Cu(OH)F (Pna2_1) by DFT-r2SCAN => volume 8.7 Å³/atom [lab value: Cu(OH)F (P21/c): volume 9.87 Å³/atom (diffraction)]
Cu4VSeCl6 (F-43m) by r2SCAN+U => volume 23.8 Å³/atom
K2NbBr4F2 (C2/m) by r2SCAN+rVV10 => volume 26.8 Å³/atom
SrAuAl2Si (I4mm) by DFT-r2SCAN => volume 20.3 Å³/atom